Computed values

formula	symmetry	system	functional	result	observed
CoSeBr	C2/m	nanosheet, 4 monolayers	HISS	theoretical smallest direct gap 2.425 eV; hole mass (harmonic mean over directions) 2.169 m_e	-
TiO2-II (110) surface	-	film thickness 7.0 Å	HISS	theoretical smallest direct gap 5.428 eV	bulk TiO2 (anatase, I41/amd): smallest direct gap = 3.5 eV
HgZnTe2	Pmn21	(100) surface, 4.4 Å film	HSE06	theoretical smallest direct gap 2.463 eV	-
NaBeP	P4/nmm	(100) surface, 13.1 Å film	PBEsol+D3(BJ)	theoretical smallest direct gap 1.392 eV	-
ordered Sc0.8Ga0.2N (010) surface	Immm	film thickness 8.9 Å	HSE06	theoretical smallest direct gap 1.666 eV	-
ZnAg2SiS4 (110) surface	Pmn21	film thickness 10.0 Å	mBEEF	theoretical smallest direct gap 2.530 eV	bulk ZnAg2SiS4 (monoclinic, Pc): band gap = 3.28 eV (direct)
PtSn2S6	C2/m	nanosheet, 2 monolayers	LDA	theoretical smallest direct gap 1.645 eV	-
ZnRbP (11-20) surface	P63/mmc	film thickness 10.1 Å	HISS	theoretical smallest direct gap 2.074 eV	-
GaIrBaO6 (11-20) surface	P312	film thickness 5.2 Å	r²SCAN	theoretical smallest direct gap 1.102 eV	-
ordered Cd0.2Hg0.8S0.2Te0.8 (100) surface	Imm2	film thickness 4.5 Å	HSE06	theoretical smallest direct gap 2.128 eV	-
ZnBaO2 (100) surface	Pnma	film thickness 9.0 Å	HISS+SOC	theoretical smallest direct gap 3.057 eV	-
SnPb2S2Se (11-20) surface	P-3m1	film thickness 8.4 Å	BEEF-vdW	theoretical smallest direct gap 1.250 eV	-
CdI2	R-3m	-	rVV10	theoretical smallest direct gap 2.066 eV	CdI2 (P63mc): smallest direct gap = 3.8 eV (at an unstated temperature, by optical reflectivity, on a single crystal)
Cs3RbNa2As2	P3m1	(11-20) surface, 5.4 Å film	HSE06	theoretical smallest direct gap 0.450 eV	-
Al2MnV	F-43m	-	PBEsol	theoretical smallest direct gap 0.561 eV	-
ordered HfS1.5Te0.5	C2/m	nanosheet, 1 layer thick	HISS+SOC	theoretical smallest direct gap 0.926 eV	-
ordered Mg0.5Cd0.5Se0.5Te0.5	Cc	-	r2SCAN+D3(BJ)-ATM	theoretical smallest direct gap 2.018 eV	-
MgPSe3	R-3	nanosheet, 1 layer thick	HSE06+D3	theoretical smallest direct gap 3.086 eV; hole mass (harmonic mean over directions) 0.530 m_e	-
Cd3ZnS4	R3m	(11-20) surface, 8.1 Å film	HSE06	theoretical smallest direct gap 2.800 eV	-
Hg5BeTe6 (010) surface	Cm	film thickness 6.7 Å	BLYP	theoretical smallest direct gap 0.981 eV	-
MgCd4O5	I4/mmm	-	HSE06	theoretical smallest direct gap 2.299 eV	-
Cd2ZnSeTe2	Cm	(010) surface, 4.4 Å film	HSE06	theoretical smallest direct gap 2.917 eV	-
ZrSSe (010) surface	Pnma	film thickness 7.7 Å	HSE06	theoretical smallest direct gap 1.789 eV	-
ScNbO4	C2/c	-	HSE06	theoretical smallest direct gap 5.136 eV	ScNbO4 (monoclinic wolframite-type, P2/c): band gap = 4.8 eV (powder, UV-vis diffuse reflectance)
Cs2SnBr4I2	I4/mmm	(100) surface, 15.9 Å film	HSE06	theoretical smallest direct gap 2.121 eV	Cs2SnBr4I2 (alloy, Fm-3m): optical gap = 1.63 eV (film, UV-vis-NIR absorption edge)
Al2SbBi	-	(110)-oriented slab, around 9 Å in thickness	HLE17	theoretical smallest direct gap 1.521 eV	-
AlGa2Sb3 (10-10) surface	P63mc	film thickness 3.7 Å	HSE06	theoretical smallest direct gap 1.927 eV	-
CdHgTe2	P3m1	(11-20) surface, 4.6 Å film	PBEsol	theoretical smallest direct gap 1.901 eV	-
BiSbSe3	Pmn21	-	HSE06+D3(BJ)	theoretical smallest direct gap 1.389 eV; hole mass (harmonic mean over directions) 0.793 m_e	-
ordered Sc0.5In0.5N	Pmc21	-	HISS	theoretical smallest direct gap 3.933 eV; hole mass (harmonic mean over directions) 1.440 m_e	-
BiBaS2F (100) surface	P4/nmm	film thickness 6.3 Å	HISS+SOC	theoretical smallest direct gap 0.742 eV	-
Hf2CN4 (11-20) surface	P-3m1	film thickness 5.3 Å	HISS+SOC	theoretical smallest direct gap 3.344 eV	-